LuMoO4 (C2/c, No. 15)
functional: PET-OMat-S (machine-learned potential)
bulk modulus K: 158 GPa

Ta8Re (I4/mmm, No. 139)
functional: HSE06 hybrid DFT
near-Fermi-level density of states (DOS, window half-width ≈ 0.2 eV): 0.794 states/eV per atom

Ta5W2 (R-3m, No. 166)
functional: HSE06 hybrid DFT
theoretical band gap: 0.00 eV

Ba2InP2 (Cmc21), +0.5% biaxial strain in the (001) plane
functional: r2SCAN meta-GGA
cell length a: 4.354 angstrom
b: 16.62 angstrom
lattice constant c: 9.008 angstrom
crystal density: 4.599 g/cm^3
⟨d_NN⟩: 2.871 angstrom
shortest P–neighbor distance in the first coordination shell: 2.587 angstrom

ordered ZnSn0.5Ge0.5O3 (R3, No. 146)
functional: r2SCAN meta-GGA
E_form: -1.75 eV per atom

tetragonal bismuth oxybromide
functional: SevenNet-0+D3(BJ) (machine-learned potential)
volume: 20.7 Å³ per atom
expt.: volume = 20.64 Å³/atom (diffraction)

Sc4PSeS2 (P2/m, No. 10), under biaxial strain of +2% in the (100) plane, other dimensions fixed
functional: r2SCAN meta-GGA
⟨d_NN⟩: 2.649 angstrom
shortest Se–neighbor distance in the first coordination shell: 2.770 angstrom
maximum distance from Se to its first-shell neighbors: 2.781 angstrom

Ca2CdO2I2 (C2/m, No. 12)
functional: LAK
50th-percentile optical transition energy: 6.929 eV

full-Heusler TiFe2Ge
functional: DFT-LDA
volume: 11.4 Å³ per atom

LaNiAs2 (P4/nmm, No. 129), under biaxial strain of -1% in the (001) plane
functional: PBEsol+DMFT
theoretical band gap: 0.00 eV

In2Ga2BAs5 (R3m, No. 160)
functional: GGA-PBEsol
near-Fermi-level density of states (DOS, window half-width ≈ 0.2 eV): 0.043 states/eV per atom

Ti8Co7Ir (I4/mmm, No. 139), under an applied pressure of 8 GPa
functional: MACE-MPA-0 (machine-learned potential)
volume: 13.0 Å³ per atom

MnNiZn6 (I4/mmm, No. 139), under an applied pressure of 3 GPa
functional: MGGAC
total magnetic moment per atom: 0.00 μ_B/atom

Sn6Ge3Si5 (R3m, No. 160)
functional: GGA-PBEsol
theoretical band gap: 0.00 eV

Ru2PtPdNi4 (Pmm2, No. 25), under biaxial strain of -1% in the (010) plane
functional: GGA-PBEsol
near-Fermi-level density of states (DOS, window half-width ≈ 0.2 eV): 1.694 states/eV per atom
E_strained − E_unstrained: 2.452 meV atom⁻¹
average in-plane normal stress (+ tensile, − compressive): -3.243 GPa

PtFe (R-3m, No. 166)
functional: r2SCAN meta-GGA
theoretical band gap: 0.00 eV
expt.: PtFe (P4/mmm): band gap = 0 eV (metallic, no gap)

alpha-cristobalite germanium dioxide, -2.4% uniaxial deformation along [110]
functional: PBEsol+D3(BJ)
m_e*: 0.41 m0

tin diselenide (SnSe2) (I4/mcm, No. 140)
functional: r2SCAN+rVV10
E_form: -0.23 eV per atom
expt.: SnSe2 (P-3m1): formation enthalpy = -124.7 kJ/mol (298 K)

PdGeO3 (C2/m)
functional: HSE06 hybrid DFT
theoretical band gap: 2.41 eV

LaY3Ag4O4 (I4mm, No. 107), under biaxial strain of -1% in the (100) plane
functional: MACE-MPA-0 (machine-learned potential)
volume: 19.1 Å³ per atom

LiCdPS4 (I-4, No. 82)
functional: HSE06 hybrid DFT
theoretical band gap: 4.10 eV

K2YAsO4 (P2/m, No. 10)
functional: SCAN+rVV10
theoretical band gap: 1.76 eV

BaAg2GeS4 (I222)
functional: PET-OMAD-S (machine-learned potential)
E_form: -0.80 eV per atom

LaScAl2O6 (Imm2, No. 44), under biaxial strain of -1.6% in the (001) plane
functional: vdW-DF
theoretical band gap: 3.62 eV

Pb2VO4 (I4/mmm, No. 139)
functional: GGA-PBEsol
volume: 13.3 Å³ per atom

SrAu3Ni2 (P6/mmm, No. 191)
functional: r2SCAN meta-GGA
C33: 211.1 GPa
C44: 57.54 GPa
highest spin moment of any atom: 0.281 μ_B
Poisson's ratio ν_H in the Hill approximation: 0.317
longitudinal sound velocity v_l (polycrystalline): 3.895 km s⁻¹
v_t (polycrystal): 2.017 km s⁻¹

ordered CdMnS0.5Se1.5 (P1, No. 1), -1.2% uniaxial deformation along [001]
functional: HSE06 hybrid DFT
direction-averaged hole mass m_h (harmonic mean): 0.612 m0
highest spin moment of any atom: 4.485 μ_B

Pt3AgCd2 (P4/mmm, No. 123)
functional: r2SCAN meta-GGA
near-Fermi-level density of states (DOS, window half-width ≈ 0.2 eV): 0.310 states/eV per atom

Ca2TeF2 (P-3m1, No. 164), under biaxial strain of -1.5% in the (11-20) plane
functional: AM05
remark: doubtful
direction-averaged hole mass m_h (harmonic mean): 0.608 m0

Li2CoCrO4 (C2/m), +1.5% uniaxial strain along [001]
functional: GGA-PBEsol
highest spin moment of any atom: 2.592 μ_B
E_strained − E_unstrained: 1.426 meV atom⁻¹
uniaxial stress σ (positive in tension): 3.986 GPa

AsSeO (I4/mmm)
functional: PBEsol+D3(BJ)
volume: 15.7 Å³ per atom

Ca2AgSbS4 (P2/m, No. 10)
functional: LDA (VWN)
theoretical band gap: 0.86 eV